Crystal	Space group	Case	Method	Remark	Result	measured
TaV5Nb	P-1	at 10 GPa	DFT-PBEsol	-	volume 13.7 Å³ per atom	-
Ge5STe4	#12	-	DFT-HSE06	-	theoretical smallest direct gap 0.499 eV	-
In3GaAs3P	#123	-	BEEF-vdW	-	reflectance at 589 nm 66.53 %; refractive index at 589 nm 4.082; extinction coefficient at 589 nm 4.791; refractive index at 193 nm 1.285; extinction coefficient at 193 nm 1.913	-
Sn3HfS3Se5	#156	+2% biaxial strain in (0001), no Poisson relaxation	DFT-HSE06	-	onset of strong absorption (10 per μm) 2.334 eV; reflectance at 589 nm 30.83 %; refractive index at 589 nm 3.485; extinction coefficient at 589 nm 0.195; refractive index at 193 nm 2.382; extinction coefficient at 193 nm 2.257	-
MgAlInS2Te2	C2	on the lattice of CdAlInS2Te2	HSE06@PBE	-	theoretical smallest direct gap 2.202 eV	-
Sr4Zr3O10	#139	+3% strain along [100], no Poisson relaxation	SCAN	-	hole mass (harmonic mean over directions) 1.515 m_e	-
CoPt2Al4	C2/m	-	DFT-r2SCAN	-	theoretical band gap 0.00 eV	-
Te2Se	#164	-	RPA@r2SCAN	-	formation energy 0.12 eV per atom	-
AgIn3P2Se2	#115	-	DFT-HSE06	doubtful: it includes the strain energy of another functional's geometry	formation energy -0.43 eV per atom	-
YRu3B2	#191	-	MACE-MPA-0 (machine-learned potential)	-	volume 13.3 Å³ per atom	volume = 13.13 Å³/atom (diffraction)
Ta2Pd4Hg3	#12	-	DFT (LDA)	-	density of states within about 0.2 eV of the Fermi level 0.614 states/eV per atom	-
Zr3HfSe2Te6	#10	(010) in-plane biaxial strain of +2.4%	r2SCAN+rVV10	-	density of states within about 0.4 eV of the Fermi level 0.211 states/eV per atom; energy relative to the unstrained cell 5.963 meV/atom; mean in-plane stress, positive in tension 1.326 GPa	-
La2AgGa	#225	-	SG4	-	density of states within about 0.2 eV of the Fermi level 1.100 states/eV per atom; mean Fermi velocity 2.819 10⁵ m/s; shear modulus (Hill average) 16.54 GPa; Young's modulus (Hill average) 45.20 GPa; elastic constant C11 65.91 GPa; elastic constant C12 51.27 GPa	-
HgI	I4/mmm	-	rev-vdW-DF2	-	volume 35.6 Å³ per atom	volume = 34.92 Å³/atom (150 K, diffraction)
C54H58Sn2	#2	-	HSE06+D3(BJ)	doubtful	mean electron effective mass 1.26 electron masses	-
Rb2ZnF2I2	#139	-	DFT-PBEsol	-	mean electron effective mass 0.38 electron masses	-
NiAg2In3	#156	-	SevenNet-l3i5 (machine-learned potential)	-	volume 20.4 Å³ per atom	-
Ir3Co4Rh	#99	at 6 gigapascals	DFT-r2SCAN	-	density of states within about 0.2 eV of the Fermi level 1.036 states/eV per atom; spin polarisation near the Fermi level -33.34 %; largest spin moment on one atom 2.002 μB	-
NbPt3	P21/m	-2.4% biaxial strain in the (010) plane	DFT-r2SCAN	-	lattice constant a 4.780 Å; lattice constant b 5.701 Å; lattice constant c 9.123 Å; density 18.43 g/cm³; mean distance to the nearest neighbour 2.716 Å; shortest distance from Pt to its first shell of neighbours 2.684 Å	NbPt3 (P21/m): b = 5.537 Å (on the paper's own axes)
Li3NbS2Se2	Cc	Cc order with 67% unlike pairs	DFT-r2SCAN	doubtful: a label or description may not fit the structure that was computed	energy relative to the Cmm2 order 0.998 meV/atom	-
Sc2Zn2O5	#164	-	rev-vdW-DF2	-	theoretical band gap 2.56 eV	-
ScHOSe	#11	using the LuHOSe cell parameters	DFT-PBEsol	-	transverse speed of sound in a polycrystal 2.565 km/s; elastic Debye temperature 341.2 K	-
TaPd	#221	-	DFT-HSE06	-	volume 16.5 Å³ per atom	-
MgCd2Hg2Se5	#119	(001) in-plane biaxial strain of +0.8%	PET-OMAD-S (machine-learned potential)	-	energy relative to the unstrained cell 0.399 meV/atom; mean in-plane stress, positive in tension 0.286 GPa	-
Cu3Al	P63/mmc	-0.75% biaxial strain in the (10-10) plane	PET-MAD-S 1.6 (machine-learned potential)	-	energy relative to the unstrained cell 1.099 meV/atom; mean in-plane stress, positive in tension -1.912 GPa	-
Cd4Ga6O12S	#217	-	DD-r2SCANH	-	onset of strong absorption (10 per μm) 4.830 eV; reflectance at 589 nm 7.204 %; refractive index at 589 nm 1.734; extinction coefficient at 589 nm 0.000; refractive index at 193 nm 1.956; extinction coefficient at 193 nm 0.338	-
Ti4Mn2Rh4Au2Al3Ga	#42	+3% uniaxial strain parallel to [010]	DFT-PBEsol	-	density of states within about 0.4 eV of the Fermi level 0.457 states/eV per atom; energy relative to the unstrained cell 7.295 meV/atom; uniaxial stress, positive in tension 5.602 GPa	-
rock-salt HgS	Fm-3m	-	OFR2	-	formation energy -0.09 eV per atom	HgS (P3121): formation enthalpy = -58.2 kJ/mol (298 K, red form)
Ir5Ga3	#65	using the Co5Ga3 cell parameters	DFT-r2SCAN	-	density of states within about 0.2 eV of the Fermi level 0.483 states/eV per atom	-
Hg3SeTe2	#5	-	DFT-PBEsol	-	bulk modulus 31 GPa	-
TiMnRhGe	#216	-	BLYP	-	longitudinal speed of sound in a polycrystal 5.497 km/s; transverse speed of sound in a polycrystal 2.820 km/s; elastic Debye temperature 389.1 K	-
Cr4AgHgSe8	F-43m	-	PET-OMat-S (machine-learned potential)	-	shear modulus (Hill average) 19.32 GPa; Young's modulus (Hill average) 52.61 GPa; elastic constant C11 80.88 GPa; elastic constant C12 54.45 GPa; elastic constant C44 24.93 GPa; Poisson's ratio (Hill average) 0.361	-